DFT results

Formula; Space group; System; Method; Remark; Result; experiment
orthorhombic BaPbSn2O6; No. 38; -; PBE; -; "theoretical widest gap near the Fermi level 0.618 eV; theoretical gap between filled and empty levels 0.618 eV"; -
Ga4SeS3; P3m1; -; PBE0@PBE; -; "theoretical widest gap near the Fermi level 2.793 eV; theoretical gap between filled and empty levels 2.793 eV"; -
Cd2SeTe; R3m; neutral Cd-on-Te antisite, 28-atom cell; PBEsol; -; "theoretical widest gap near the Fermi level 0.850 eV; theoretical gap between filled and empty levels 0.000 eV"; -
TaMo2ReS8; Pmm2; neutral Ta-on-Mo antisite (site 2 of 2), 24-atom cell; vdW-DF2; -; "theoretical widest gap near the Fermi level 0.333 eV; theoretical gap between filled and empty levels 0.000 eV"; -
monoclinic Li3LaCSe; No. 8; Se-site As, 1 out of 4; HSE06; -; "theoretical widest gap near the Fermi level 1.919 eV; theoretical gap between filled and empty levels 0.000 eV"; -
rhombohedral AlBNP; No. 160; neutral P self-interstitial, 28-atom host supercell; B3LYP; -; "theoretical widest gap near the Fermi level 0.811 eV; theoretical gap between filled and empty levels 0.000 eV"; -
rock salt MgSe; -; Se-site As, 1 out of 27; HSE06; -; "theoretical widest gap near the Fermi level 1.668 eV; theoretical gap between filled and empty levels 0.533 eV; net spin moment of the cell 1 μB; largest spin moment on one atom 0.283 μB"; undoped MgSe (zinc blende, F-43m): band gap 4.05 eV (300 K)
Ta3NbO10; Pmm2; -; HSE06@PBE; -; "theoretical widest gap near the Fermi level 3.640 eV; theoretical gap between filled and empty levels 3.640 eV"; -
MgZn2Te3; P3m1; neutral Zn vacancy (site 1 of 2), 24-atom cell; PBE+D4; -; "theoretical widest gap near the Fermi level 1.344 eV; theoretical gap between filled and empty levels 0.000 eV"; -
hexagonal BN; No. 187; neutral B monovacancy (site 1 of 2), 48-atom host supercell; rev-vdW-DF2; -; "theoretical widest gap near the Fermi level 2.888 eV; theoretical gap between filled and empty levels 0.000 eV"; undoped BN (P-6m2): optical gap 6.04 eV (deep-UV cryogenic micro-photoluminescence of the exciton)
alpha-quartz SiO2; No. 154; neutral Si monovacancy, 27-atom host supercell; HSE06@PBE; -; "theoretical widest gap near the Fermi level 4.009 eV; theoretical gap between filled and empty levels 0.944 eV; net spin moment of the cell 4 μB; largest spin moment on one atom 0.583 μB"; undoped SiO2 (hexagonal, P3121): band gap 8.9 eV (direct)
TaAsO5; Pnma; -; HSE06@PBE; -; "theoretical widest gap near the Fermi level 4.926 eV; theoretical gap between filled and empty levels 4.926 eV"; -
tetragonal K2PdCl4; No. 123; -; PBEsol; -; "theoretical widest gap near the Fermi level 1.900 eV; theoretical gap between filled and empty levels 1.532 eV"; optical gap 1.83 eV (single crystal, 8 K, optical absorption)
rock-salt RbBr; Fm-3m; -; HSE06; -; "theoretical widest gap near the Fermi level 5.601 eV; theoretical gap between filled and empty levels 5.601 eV"; band gap 7.2 eV
rhombohedral ScInAl2O6; No. 146; -; HSE06; -; "theoretical widest gap near the Fermi level 5.224 eV; theoretical gap between filled and empty levels 5.224 eV"; -
Na3PaF8; I4/mmm; -; HSE06; -; "theoretical widest gap near the Fermi level 6.871 eV; theoretical gap between filled and empty levels 6.871 eV"; -
MgCd3O4; Amm2; -; r2SCAN; -; "theoretical widest gap near the Fermi level 0.719 eV; theoretical gap between filled and empty levels 0.719 eV"; -
WMoS4; -; neutral W on the Mo site in a sheet, 36-atom host supercell; PBE0; -; "theoretical widest gap near the Fermi level 2.935 eV; theoretical gap between filled and empty levels 2.935 eV"; -
rhombohedral InAlS3; No. 148; -; HSE06@PBE; -; "theoretical widest gap near the Fermi level 2.208 eV; theoretical gap between filled and empty levels 2.208 eV"; -
trigonal W3MoS4Se4; No. 156; -; PBE; -; "theoretical widest gap near the Fermi level 0.684 eV; theoretical gap between filled and empty levels 0.684 eV"; -
Ba3SrS4; Pm-3m; -; HSE06; -; "theoretical widest gap near the Fermi level 3.144 eV; theoretical gap between filled and empty levels 3.144 eV"; -
trigonal Mg2CdZn3O6; No. 156; -; PBE0; -; "theoretical widest gap near the Fermi level 2.612 eV; theoretical gap between filled and empty levels 2.612 eV"; -
Mg3Cd3S5Se; P3m1; neutral H interstitial, 36-atom cell; PBEsol; -; "theoretical widest gap near the Fermi level 0.641 eV; theoretical gap between filled and empty levels 0.000 eV"; -
orthorhombic HfVO4; No. 31; neutral Hf on the vanadium site, 24-atom host supercell; HSE06; doubtful; theoretical widest gap near the Fermi level 2.711 eV; -
rhombohedral TiVO3; No. 161; vanadium-site Pb, 12.5% Pb doping; HSE06; not the ground state; "theoretical widest gap near the Fermi level 0.924 eV; theoretical gap between filled and empty levels 0.924 eV; net spin moment of the cell 21 μB; largest spin moment on one atom 2.470 μB"; -
Pb2HfSnO6; Amm2; -; B3LYP; -; "theoretical widest gap near the Fermi level 3.965 eV; theoretical gap between filled and empty levels 3.965 eV"; -
cubic Be4Se3S; No. 215; -; HSE06@PBE; -; "theoretical widest gap near the Fermi level 3.469 eV; theoretical gap between filled and empty levels 3.469 eV"; -
trigonal MgZn3O4; No. 156; Zn-site Li (site 2 of 3), -2% biaxial strain in the (0001) plane, 1/12 doping; PBE; -; "theoretical widest gap near the Fermi level 1.681 eV; theoretical gap between filled and empty levels 0.000 eV"; MgZn3O4 (alloy, P63mc): band gap 3.83 eV (film, optical absorption)
alpha-GaF3; -; neutral Ga monovacancy, 32-atom host supercell; LDA; -; "theoretical widest gap near the Fermi level 3.510 eV; theoretical gap between filled and empty levels 0.284 eV"; undoped GaF3 (R-3c): band gap 9.8 eV
monoclinic TlInP2S7; No. 5; P-site As, 1 out of 6; HSE06@PBE; -; "theoretical widest gap near the Fermi level 2.838 eV; theoretical gap between filled and empty levels 2.838 eV"; -
15R-ZnS; R3m; Au substituting for Zn (site 4 of 5), 20% Au; PBE; -; "theoretical widest gap near the Fermi level 0.529 eV; theoretical gap between filled and empty levels 0.000 eV"; undoped ZnS (cubic, F-43m): band gap 3.67 eV (298 K)
GaTeCl; -; Ga-site Si in a sheet, 1 out of 12; HSE06@PBE; -; "theoretical widest gap near the Fermi level 1.669 eV; theoretical gap between filled and empty levels 0.942 eV; net spin moment of the cell 1 μB; largest spin moment on one atom 0.155 μB"; -